When CsLaSTe in R3m is calculated with AM05, the calculated band gap is 1.68 eV.
When CrFe4Rh in F-43m (ε_biax = +2.25% in the (001) plane, all other strains zero) is calculated with DFT-LDA (remark: doubtful), the energy difference ΔE with respect to the unstrained lattice is 18.54 meV atom⁻¹ and the ⟨σ∥⟩ (tension positive) is 11.21 GPa.
When CuO2V in P63/mmc (same cell size and shape as ScCuO2) is calculated with PBEsol+DMFT, the highest long-lived on-site d-electron moment in the paramagnetic (PM) phase is 1.975 μB and the maximum instantaneous local moment of a d shell is 2.158 μB.
When HgGaBr4 in P-1 is calculated with r2SCAN+D3(BJ), the lattice parameter along the a axis is 6.682 angstrom, the lattice constant b is 6.761 angstrom, the c-axis length is 9.797 angstrom, the density ρ is 5.227 g/cm^3 and the ⟨dNN⟩ is 2.381 angstrom.
We ran PET-MAD-S 1.6 (machine-learned potential) on CdCu2Se4Ti in Pmm2 and found that its energy relative to the ordered I-42m structure is 33.20 meV atom⁻¹.
When GaHf4In in C2/m is calculated with TM (remark: doubtful: it includes the strain energy of another functional's geometry), the formation enthalpy is -0.29 eV atom⁻¹.
We ran HISS on Ag2BaPbZn in Imm2 and found that its calculated band gap is 0.00 eV.
We ran vdW-DF2 on MoNbTe4 in R3m (pressurized to 1.5 GPa) and found that its D(E) averaged from about 0.2 eV below to about 0.2 eV above EF is 0.515 states/eV per atom.
We ran SevenNet-0 (machine-learned potential) on Al5SnSr4 in Amm2 (remark: without LO-TO splitting) and found that its highest phonon wavenumber at q = 0 (without LO–TO splitting) is 318 cm⁻¹.
We ran MACE-MPA-0 (machine-learned potential) on CoF6GaRb in P-31m and found that its GH is 12.25 GPa, its aggregate Young's modulus Y (VRH) is 31.89 GPa, its maximum zone-centre vibrational frequency of the computational cell is 449.2 cm⁻¹, its energy relative to the ordered P312 structure is 142.1 meV atom⁻¹, its Poisson's ratio (Voigt–Reuss–Hill average) is 0.301 and its polycrystalline longitudinal sound velocity is 3.543 km s⁻¹.
When NiAs-type VS in P63/mmc is calculated with SevenNet-l3i5 (machine-learned potential), the average volume per atom is 13.3 Å³ per atom. As measured, it has a volume of 14.21 Å³/atom (diffraction).
When Al4Co2Cu in R-3m is calculated with MACE-MPA-0 (machine-learned potential), the elastic constant C44 is 53.83 GPa, the Poisson's ratio (Voigt–Reuss–Hill average) is 0.294, the polycrystalline longitudinal sound velocity is 6.670 km s⁻¹, the polycrystalline shear wave velocity is 3.601 km s⁻¹ and the Debye temperature from elastic constants is 507.6 K.
We ran DFT (PBEsol) on Ca3HgO in Pm-3m and found that its average volume per atom is 21.9 Å³ per atom.
We ran r2SCAN meta-GGA on stannite-type Cu2HgSe4Sn (-2% biaxial strain parallel to (001)) and found that its strain perpendicular to the (001) plane is 2.680 %.
We ran DFT-LDA on As4HgMg4Zn in P3m1 (uniaxial strain ∥ [0001]: -3%) and found that its average volume per atom is 19.7 Å³ per atom.
When Pb3Si3N8 in P-6 (+1.6% biaxial strain in the (0001) plane, other dimensions held) is calculated with DFT (PBEsol), the energy difference ΔE with respect to the unstrained lattice is 4.694 meV atom⁻¹ and the ⟨σ∥⟩ (tension positive) is 3.547 GPa.